Simulation summary

Within DFT-r2SCAN, Pd₇Ge₂Si₂ in P3m1, No. 156 (with the lattice vectors of Ni₇Ge₂Si₂) is found to have a computed band gap of 0.0 eV. Mg2SnGeO6 in R3 (at 8 GPa) was studied in PBE0@PBE, where its computed band gap equals 6.0 eV. In2GaP3 in P3m1 (+0.75% uniaxial strain along [0001]) was studied in DFT-PBEsol, where its computed band gap equals 0.5 eV. Within DFT (LDA), KVSO6 in P212121 (+5.4% shear strain between [100] and [010]) is found to have a computed band gap of 1.8 eV. rutile TiO₂ was studied in DFT-HSE06, where its computed band gap equals 3.4 eV. Experimentally, it has a band gap of 3.0 eV (rutile, bulk). Within PBE+D3, InGa₃Te₂Se₂ in P3m1, No. 156 (+2% strain along [0001], no Poisson relaxation) is found to have a computed band gap of 0.2 eV. rhombohedral LaGaO₃ in R3̄c, No. 167 (+1.5% (0001) biaxial strain) was studied in DFT-HSE06, where its computed band gap equals 5.2 eV. Measurements on unstrained LaGaO3 (Pnma) find a band gap of 4.4 eV. AgHgSbS₃ in Cc, No. 9 was studied in HSE06@PBE, where its computed band gap equals 2.0 eV. Within HSE06@PBE, KYS₂ in R3̄m, No. 166 (+1.5% strain along [112̄0], no Poisson relaxation) is found to have a computed band gap of 3.4 eV. Experiment gives KYS2 (R-3m) a band gap of 4.01 eV (doped, band edge in photoluminescence excitation). Within HSE06@PBE, In2Ga3Al3N8 in Pm is found to have a computed band gap of 2.3 eV. Within HSE06@PBE, CaMg₂Sb₂ in P3̄m1, No. 164 (-0.5% uniaxial deformation along [112̄0]) is found to have a computed band gap of 1.4 eV. Within HSE06@PBE, anticotunnite Cs₂Se is found to have a computed band gap of 2.7 eV.